Calculated properties

| formula | symmetry | functional | result | measured |
|---|---|---|---|---|
| PbCeF6 | P2/c | HSE06 | calculated least direct gap 3.25 eV; calculated band gap with spin-orbit coupling 3.09 eV; calculated least direct gap with spin-orbit coupling 3.09 eV | - |
| CoNiTeO6 | P4_2nm | GW (G₀W₀@HSE06) | calculated least direct gap 1.03 eV; calculated band gap with spin-orbit coupling 0.91 eV; distance between the two spins' valence tops 0.10 eV; distance between the two spins' conduction bottoms 0.72 eV; quasiparticle weight at valence top 0.67; quasiparticle weight at conduction bottom 0.71 | - |
| Pu2AgKS4 | Cmcm | r²SCAN | calculated least direct gap 0.56 eV; calculated band gap with spin-orbit coupling 0.48 eV | - |
| Ge2Se3S | Cm | HSE06 | calculated least direct gap 2.21 eV; calculated band gap with spin-orbit coupling 2.08 eV | - |
| HgCsTe | Immm | HSE06 | calculated least direct gap 1.04 eV; calculated band gap with spin-orbit coupling 0.99 eV; calculated least direct gap with spin-orbit coupling 0.99 eV | - |
| Cs6RaCl8 | Fm-3m | r2SCAN+rVV10 | calculated least direct gap 5.45 eV; calculated band gap with spin-orbit coupling 5.40 eV | - |
| Ga2Mg3Se6 | R3 | HSE06 | calculated least direct gap 2.39 eV; calculated band gap with spin-orbit coupling 2.34 eV | - |
| TlAs2O6 | P-31m | HSE06 | calculated least direct gap 2.58 eV; calculated band gap with spin-orbit coupling 2.17 eV; calculated least direct gap with spin-orbit coupling 2.58 eV | - |
| NaNiCO7S | P2_1 | HSE06 | calculated least direct gap 2.25 eV | - |
| Ba2BiCu3O6 | P4/mmm | HSE06 | calculated least direct gap 2.29 eV | - |
| CrLiRbO4 | P31c | HSE06 | calculated least direct gap 4.50 eV; calculated band gap with spin-orbit coupling 4.42 eV | - |
| CaSO3 | Ama2 | HSE06 | calculated least direct gap 6.32 eV; calculated band gap with spin-orbit coupling 6.32 eV | - |
| La2SeS2 | Immm | HSE06 | calculated least direct gap 3.06 eV; calculated band gap with spin-orbit coupling 2.99 eV | - |
| AgBSe2 | C2/c | HSE06 | calculated least direct gap 2.30 eV; calculated band gap with spin-orbit coupling 1.92 eV | - |
| La2CrO6 | C2/c | HSE06 | calculated least direct gap 3.31 eV; calculated band gap with spin-orbit coupling 3.30 eV | band gap 2.39 eV (powder, diffuse reflectance absorption edge) |
| EuRbS2 | R-3m | HSE06 | calculated least direct gap 1.50 eV | - |